Computed values

* CsAu₃S₂ (P3̄m1): PBEsol volume 28.6 Å3/atom [measured: volume 28.11 Å³/atom (diffraction)]